DFT results

| crystal | space group | system | method | remark | result | experiment |
|---|---|---|---|---|---|---|
| trigonal AlBi2Ga | P3m1, trigonal | - | PBE+D3 | without LO-TO splitting | highest zone-center phonon 281 cm-1 | - |
| cubic In | Pm-3m, cubic | - | PW91 | doubtful | mean Fermi velocity 12.86 10⁵ m/s | - |
| B2 GaNi | Pm-3m, cubic | -1% biaxial strain in the (110) plane | PBEsol | - | density of states within about 0.2 eV of the Fermi level 0.419 states/eV per atom; mean Fermi velocity 7.389 10⁵ m/s; energy relative to the unstrained cell 2.342 meV/atom; mean in-plane stress, positive in tension -3.037 GPa | - |
| CuAlCr4S8 | F-43m | at 4 GPa | PBE | - | magnetic moment 0.86 μB/atom | - |
| rock salt SnTe | Fm-3m, cubic | +1% biaxial strain in the (001) plane | PBEsol | - | volume 31.7 Å³/atom | unstrained SnTe (Fm-3m): volume = 31.11 Å³/atom (diffraction) |
| Na2BiSbO6 | R3 | -1% biaxial strain in the (0001) plane | r2SCAN | - | electron effective mass 0.46 m_e | - |
| AgAlTe2 | I-42d | +1.5% biaxial strain in the (001) plane | HSE06@PBE | - | theoretical band gap 1.80 eV | unstrained AgAlTe2 (I-42d): band gap = 2.3 eV |
| vacancy-ordered double perovskite Cl6K2Sn | Fm-3m, cubic | - | PET-OMat-S (machine-learned potential) | - | formation energy -1.64 eV/atom | formation enthalpy = -362.9 kcal/mol (single crystal) |
| rhombohedral AsCdHgI | R3m, rhombohedral | +1.5% biaxial strain in the (11-20) plane | MACE-MPA-0 (machine-learned potential) | - | energy relative to the unstrained cell 2.309 meV/atom; mean in-plane stress, positive in tension 0.681 GPa | - |
| rhombohedral CdHgSeTe | R3m, rhombohedral | +3% biaxial strain in the (0001) plane | PBE | - | strain normal to the (0001) plane -2.240 % | - |
| cubic Br3CsPb | Pm-3m, cubic | - | PBEsol | - | density 4.736 g/cm³; mean distance to the nearest neighbour 3.184 Å; lattice constant a 5.880 Å; mean distance from the Br site to its 2 nearest neighbours 2.940 Å | a = 5.874 Å (cubic perovskite); Br3CsPb (orthorhombic, Pnma): density = 4.87 g/cm³ (300 K) |
| monoclinic LuO8Ta2Y | P2, monoclinic | - | HSE06@PBE | - | theoretical band gap 6.00 eV | - |
| FeS | - | two-dimensional (2D) nanosheet, -0.75% uniaxial strain in its plane, at right angles to a shortest lattice vector | r2SCAN | - | density of states within about 0.2 eV of the Fermi level 0.455 states/eV per atom | - |
| Sr2SiCO6 | R32 | - | PBE | - | lattice constant a 5.475 Å; lattice constant c 18.24 Å; density 3.275 g/cm³; mean distance to the nearest neighbour 1.653 Å; shortest distance from Sr to its first shell of neighbours 2.501 Å; longest distance from Sr to its first shell of neighbours 2.601 Å | - |
| Cs6CoZnCl10 | I-42m | at 1.5 GPa | PBEsol | - | volume 30.4 Å³/atom | - |
| orthorhombic AgInO | Pma2, orthorhombic | +0.8% uniaxial strain along [010] | rev-vdW-DF2 | - | lattice constant a 6.879 Å; lattice constant b 4.051 Å; lattice constant c 8.234 Å; density 6.910 g/cm³; mean distance to the nearest neighbour 2.150 Å; shortest distance from In to its first shell of neighbours 2.163 Å | - |